Simulation summary

tetragonal NaBaSF in P4/nmm, no. 129, under uniaxial strain of +3.6% in the [001] direction
functional: r2SCAN+D3(BJ)
ε(0): 10

monoclinic Na2Ga2O2SSe in Pm, no. 6, ε_biax = +2% in the (001) plane, all other strains zero
functional: GW (G0W0 from PBE)
calculated band-gap energy: 3.9 eV

rhombohedral ordered Sr0.5Ca0.5Te in R-3m, no. 166
functional: B3LYP
calculated band-gap energy: 2.9 eV

monoclinic ordered Zr0.25Ti0.75Si in Cm, no. 8, under uniaxial strain of +2% in the [100] direction, other dimensions fixed
functional: r²SCAN
lowest zone-center optical phonon frequency (negative if imaginary): 162.8 cm⁻¹

monoclinic Gd3Rb2TlS6 in C2/m, no. 12
functional: HSE
net magnetic moment μ: 1.8 μB/atom

hcp Co in P63/mmc
functional: DFT-LDA
DOS within ~0.2 eV of E_F: 0.820 states/eV per atom
degree of spin polarisation around E_F: -63.57 %
largest single-site spin moment (m_max): 1.606 μ_B
experiment: ordered moment = 1.71 μB (powder, for Co)

CsLaIn2I6 in R3, +0.8% biaxial strain in the (0001) plane
functional: HSE
calculated smallest direct gap: 3.176 eV

cubic RhCoP in F-43m, no. 216
functional: PBEsol+SOC
DOS within ~0.2 eV of E_F: 0.444 states/eV per atom

monoclinic KNa2TlBr2Cl2 in P2/m, no. 10
functional: GGA-PBEsol
transverse sound velocity v_t of the polycrystalline aggregate: 1.614 km/s
Θ_D (elastic): 175.6 K

hexagonal ZnTe (zinc telluride) in P6_422, no. 181, under uniaxial strain of -0.8% in the [1-100] direction
functional: evGW0@r2SCAN
calculated smallest direct gap: 1.544 eV
experiment: unstrained ZnTe (F-43m): band gap = 2.26 eV (298 K)

trigonal ZrTi2Ni3Si3 in P3m1, no. 156, +1.5% (0001) biaxial strain
functional: GGA-PBEsol
calculated band-gap energy: 0.7 eV

Bi2WO6 in Aea2, at 8 GPa
functional: GGA-PBEsol
lowest zone-center optical phonon frequency (negative if imaginary): -116.4 cm⁻¹
relative permittivity ε_r (electronic contribution, averaged over directions): 6.873
long-wavelength refractive index n_∞ averaged over polarisation directions: 2.622

B19 TiAu in Pmma, +1.5% biaxial strain in the (001) plane
functional: AM05
cell volume per atom: 17 Å^3/atom
experiment: unstrained TiAu (Pm-3m): volume = 17.23 Å³/atom (diffraction)

cubic ordered MgAuAl0.75Ga0.25 in P-43m, no. 215
functional: r2SCAN+rVV10
remark: doubtful: it includes the strain energy of another functional's geometry
ΔE_f: -0.4 eV per atom

Sc7GaN8 in Cmmm, on the lattice of Sc7InN8
functional: HSE
calculated smallest direct gap: 1.379 eV

tetragonal MgGe2S2Se in I4/mmm, no. 139
functional: r²SCAN
calculated smallest direct gap: 0.684 eV

Ti2Pd2InGa in P-6m2
functional: PET-OMAD-S (machine-learned potential)
ΔE_f: -0.6 eV per atom

monoclinic CsK2Au3Br6 in C2/m, no. 12
functional: r²SCAN
calculated band-gap energy: 3.6 eV

rhombohedral RbH (rubidium hydride) in R3m, no. 160, using the CsH cell parameters
functional: r²SCAN
ε(0): 11

In3Al4P7 in R3m
functional: PET-OMat-S (machine-learned potential)
cell volume per atom: 23 Å^3/atom

tetragonal ordered Mg0.25Cd0.25Zn0.5Te in I-42m, no. 121
functional: PET-OMAD-S (machine-learned potential)
bulk modulus K: 42 GPa

tetragonal MgMoNi2C in P4/mmm, no. 123
functional: PET-OMat-S (machine-learned potential)
bulk modulus K: 179 GPa

rhombohedral Mg2Pb2SnS5 in R3m, no. 160
functional: PET-MAD-S 1.6 (machine-learned potential)
remark: without LO-TO splitting
maximum zone-center phonon frequency (no LO-TO splitting): 327 cm⁻¹

cubic Sr3AlO in Pm-3m, no. 221
functional: DFT-LDA
remark: without LO-TO splitting
maximum zone-center phonon frequency (no LO-TO splitting): 256 cm⁻¹